Ba12PdAu6 in R-3 / r2SCAN / bulk modulus B_0: 20 GPa
C6In4Te5 in P3m1 / r2SCAN+rVV10 / bulk modulus B_0: 47 GPa
Zr2CCl2 in P-3m1 / r2SCAN+D4 / bulk modulus B_0: 51 GPa
Mg6NP3 in Ia-3 / r2SCAN / bulk modulus B_0: 69 GPa
Sr2Rh3Al10Si4 in I4/mmm / r2SCAN / bulk modulus B_0: 99 GPa
Al3Cs3O16SiTi4 in P-42m / r2SCAN / bulk modulus B_0: 95 GPa
PtSnTe in Pca2_1 / r2SCAN+rVV10 / bulk modulus B_0: 112 GPa
TiSnS4 in P-3m1 / r2SCAN+rVV10 / bulk modulus B_0: 39 GPa
In2Pt2Sc in P6_3/mmc / r2SCAN / bulk modulus B_0: 114 GPa
AlBO3 (aluminium orthoborate) in C2/c / r2SCAN / bulk modulus B_0: 85 GPa; vs measured: AlBO3 (R-3c): bulk modulus 207.2 GPa (synchrotron powder XRD in a diamond anvil cell at room temperature)
Ir3MgRu2 in P-62m / r2SCAN / bulk modulus B_0: 269 GPa
IrN2 in P21/c / r2SCAN / bulk modulus B_0: 367 GPa; vs measured: bulk modulus 428 GPa